First-principles data

Formula; Space group; System; Method; Remark; Result; measured
ordered Ba0.5Ca0.5F2; R-3m; -; PET-MAD-S 1.6 (machine-learned potential); -; cell volume per atom 16.6 Å3/atom; -
ordered GaP0.75As0.25; I-42m; -; PET-OMAD-S (machine-learned potential); -; cell volume per atom 20.7 Å3/atom; -
ordered TiGa0.5Al0.5; P4/mmm; +2.25% biaxial strain in the (001) plane, other dimensions held; DFT (PBE); without LO-TO splitting; highest Γ-point phonon frequency 277 cm-1; -
Mn2TiO4; Fd-3m; on the lattice of Fe2TiO4; WC; -; magnetic moment per atom 1.41 μ_B/atom; unstrained Mn2TiO4 (spinel, Fd-3m): saturation moment per atom 0.071 μB (4.2 K, saturation)
SmCo2C2; Fddd; -; DFT (PBE); -; "lattice constant a 5.902 Å; unit cell dimension b 8.774 Å; unit-cell edge length c 8.923 Å"; -
Zr2VN3; Immm; -; DFT (PBEsol); -; ΔH_f -1.63 eV per atom; -
orthorhombic CaTiO3; -; +1% uniaxial strain along [001], other dimensions held; rigid-ion Morse (force field); -; "strain energy per atom 1.084 meV/atom; uniaxial stress σ (positive in tension) 3.088 GPa"; -
Li5VSi2O8; C2; -; PBE+U; -; ΔH_f -2.76 eV per atom; -
Ti2CoCu; P4/mmm; -; DFT (PBE); doubtful: it includes the strain energy of another functional's geometry; ΔH_f -0.19 eV per atom; -
LaYTa2S8; Cm; -; PET-OMat-S (machine-learned potential); without LO-TO splitting; highest Γ-point phonon frequency 437 cm-1; -
Al2NP; P-4m2; on the lattice of Ga2NP; DFT (PBEsol); -; bulk modulus K 105 GPa; -
HfSnSSe3; P3m1; at 3 GPa; DFT-LDA; -; calculated band gap E_g 0.00 eV; -
InPS2Te2; C2; -; PBE+D3(BJ); doubtful: the gap is so narrow that the bands may be inverted; CBM effective mass 0.36 m_0; -
tetragonal Cu2HgI4; -; -; PET-MAD-S 1.6+D3(BJ) (machine-learned potential); -; cell volume per atom 32.0 Å3/atom; volume 32.45 Å³/atom (diffraction)
Al6ScInN8; R-3m; -; DFT (PBE); -; cell volume per atom 9.4 Å3/atom; -
AuCd; P63/mmc; on the lattice of AuSn; PBE+D3(BJ); -; "density of electronic states g(E) within roughly 0.2 eV on either side of the Fermi level 0.273 states/eV per atom; Fermi velocity averaged over the Fermi surface 10.92 10⁵ m/s"; -
ordered In0.4Al0.6As; C2; -2% biaxial strain in the (001) plane; PBE+D3(BJ); -; CBM effective mass 0.07 m_0; -
paratellurite (TeO2); -; -2.4% uniaxial strain along [110]; HSE06@PBE; -; calculated E_g (direct) 4.156 eV; unstrained TeO2 (alpha-TeO2 (paratellurite), P41212): smallest direct gap 3.79 eV (powder, diffuse reflectance spectroscopy)
Ga5P2As3; I-4m2; +1% uniaxial strain along [100]; PET-OMAD-S+D3(BJ) (machine-learned potential); -; cell volume per atom 21.1 Å3/atom; -
Ta; Im-3m; +4.5% biaxial strain in the (110) plane, other dimensions held; r2SCAN meta-GGA; -; "density of electronic states g(E) within roughly 0.2 eV on either side of the Fermi level 1.427 states/eV per atom; Fermi velocity averaged over the Fermi surface 5.405 10⁵ m/s; strain energy per atom 90.64 meV/atom; ⟨σ_∥⟩ (tension positive) 16.36 GPa"; -
WC-type TaN; -; +2.4% uniaxial strain along [1-100], other dimensions held; DFT (PBEsol); -; "average nearest-neighbor distance ⟨d_NN⟩ 2.226 Å; d_min(Ta–first shell) 2.226 Å; longest Ta–X distance (X = first-shell neighbor) 2.247 Å"; -
B2 FeRh; Pm-3m; -3% biaxial strain in the (001) plane; PET-OMat-S (machine-learned potential); -; minimum optical phonon frequency ω_min at the Γ point (imaginary modes negative) 191.3 cm-1; -
ordered Sn0.5Si0.5O2; Cmmm; -3% biaxial strain in the (001) plane; r2SCAN meta-GGA; -; static dielectric constant κ 13.5; -
GeTiO3; P4mm; -; DFT (PBEsol); -; cell volume per atom 12.3 Å3/atom; -